* Bi5Se2S3I5 (Cm): r2SCAN enthalpy of formation -0.5 eV atom⁻¹ [measured: BiS0.6Se0.4I (alloy, Pnma): formation enthalpy -111.6 kJ/mol, or -0.3856 eV/atom (298 K, EMF of concentration cells)]
* CsCrAs (P4/nmm): r2SCAN+rVV10 enthalpy of formation -0.4 eV atom⁻¹
* Li5CuTl2Pb (P3m1), spin-paired calculation: r2SCAN enthalpy of formation -0.2 eV atom⁻¹
* P (I41/amd): r2SCAN+rVV10 enthalpy of formation 0.5 eV atom⁻¹ [measured: P (red): formation enthalpy -4.17 kcal/mol (298 K, relative to white phosphorus)]
* Rb2LiAlF6 (Fm-3m): r2SCAN enthalpy of formation -3.5 eV atom⁻¹
* NaMn2HS2 (I4mm): r2SCAN enthalpy of formation -0.8 eV atom⁻¹
* epsilon-CoSi, spin-paired calculation: r2SCAN enthalpy of formation -0.5 eV atom⁻¹ [measured: CoSi (FeSi type, P213): formation enthalpy -24 kcal/mol]
* NaCa2IO6 (P21/c): r2SCAN enthalpy of formation -2.0 eV atom⁻¹
* Ba2CoSbO6 (P-6m2): r2SCAN+U enthalpy of formation -2.2 eV atom⁻¹
* Y2Hf5O13 (P1): PBE enthalpy of formation -3.5 eV atom⁻¹
* CuAlSiSe4 (I-4): HSE06 enthalpy of formation -0.6 eV atom⁻¹
* RaRu2O6 (Fd-3m): r2SCAN enthalpy of formation -1.6 eV atom⁻¹